First-principles data

- chalcopyrite AgInSe2 (I-42d), (110) surface, 6.4 Å film: PBEsol electron affinity 4.40 eV
- SnTiCa<sub>2</sub>O<sub>6</sub> (P4/mmm): PBE (remark: doubtful) electron effective mass 1.85 electron masses
- Sn<sub>8</sub>CuAu (C222), (010) slab, 17.7 Å thick film: RPBE density of states within about 0.2 eV of the Fermi level 0.537 states/eV per atom
- Sn<sub>2</sub>GeSe<sub>6</sub> (P-31m), two-dimensional (2D) nanosheet, 2 monolayers: PBE theoretical band gap 0.36 eV
- chalcopyrite GaAgTe<sub>2</sub>: r²SCAN formation energy -0.35 eV per atom; vs measured: formation enthalpy = -119.6 kJ/mol, or -0.3099 eV/atom (298 K, EMF)
- K2NaAlF6 (Fm-3m), Pb substituting for Na, 1 in 4: r²SCAN net spin moment of the cell 0.999 μB, largest spin moment on one atom 0.271 μB
- CoRuV<sub>2</sub>Ge<sub>2</sub> (Pmn2<sub>1</sub>): LDA (remark: doubtful: it includes the strain energy of another functional's geometry) formation energy -0.25 eV per atom
- epsilon-FeSi-type NiSi: PBE formation energy -0.40 eV per atom; vs measured: NiSi (Pnma): formation enthalpy = -20.6 kcal/mol, or -0.447 eV/atom (298 K)
- SnHfS<sub>4</sub> (C2/m): LDA (remark: doubtful: it includes the strain energy of another functional's geometry) formation energy -1.04 eV per atom
- MoCrW<sub>2</sub>O<sub>12</sub> (Pmm2): WC (remark: doubtful) electron effective mass 0.73 electron masses
- GaScYN<sub>3</sub> (P3m1), Pb-on-Ga substitution (PbGa), on 1 of 4 sublattice sites: PBEsol lattice constant a 3.252 Å, lattice constant c 7.851 Å, mean distance from the doped site to its 6 nearest neighbours 2.296 Å, change in volume per atom 3.329 %
- SnCs<sub>2</sub>I<sub>6</sub> double perovskite: LDA volume 38.8 Å³ per atom; vs measured: volume = 43.67 Å³/atom (293 K, diffraction)
- ordered Ga<sub>0.2</sub>Al<sub>0.8</sub>As (R3m), (11-20) slab, 8.1 Å thick film: PBE+D3(BJ) (remark: doubtful: it includes the strain energy of another functional's geometry) surface energy 0.91 J/m²
- Rh<sub>2</sub>WTi (P4/mmm), (110) slab, 5.9 Å thick film: PBE theoretical band gap 0.00 eV
- NaC (I4<sub>1</sub>/acd), (110) slab, 4.8 Å thick film: PBE+D4 electron affinity 0.96 eV
- Bi-I, (0001) slab, 7.8 Å thick film: revPBE (remark: doubtful: it includes the strain energy of another functional's geometry) surface energy 0.04 J/m²; vs measured: Bi (phase not stated): mean surface energy = 0.55 J/m² (523 K, approximate value)
- Al<sub>2</sub>LaGe<sub>2</sub> (P-3m1): vdW-DF-C09 theoretical band gap 0.00 eV; vs measured: band gap = 0 eV (a metal, no gap)
- rhombohedral Bi<sub>2</sub>Te<sub>3</sub> (R-3m), two-dimensional (2D) nanosheet, thickness 1 layer: rev-vdW-DF2 ionization energy 5.58 eV; vs measured: Bi2Te3 (R-3m): ionisation energy = 5.3 eV (photoemission threshold)
- TaAsP (P2/m), (001) slab, 12.0 Å thick film: PBE surface energy 2.15 J/m²
- FeSb<sub>2</sub> (Pnnm), (001) slab, 5.0 Å thick film: PBE magnetic moment 0.55 μB per atom
- ordered W<sub>0.75</sub>Mo<sub>0.25</sub>Si<sub>2</sub> (Cmmm), neutral missing W atom (VW) (site 2 of 2), supercell size: 36 atoms, reference: pure elements: PET-MAD-S 1.6 (machine-learned potential) formation energy 3.57 eV
- ordered Hf<sub>0.5</sub>Ti<sub>0.5</sub>S<sub>2</sub> (P3m1): rev-vdW-DF2 theoretical widest gap near the Fermi level 0.334 eV, theoretical gap between filled and empty levels 0.334 eV
- CoNiSi4 (P4/mmm), neutral Si vacancy, 24-atom cell: PBEsol mean outward shift of the defect site's first shell of neighbours 0.020 Å, largest shift of a host atom 0.047 Å
- GaAl<sub>2</sub>InSb<sub>4</sub> (Pmm2): HSE06 (remark: doubtful: it includes the strain energy of another functional's geometry) energy of mixing from InGa3Sb4 and InAl3Sb4 in the Pmm2 structure -0.378 meV/atom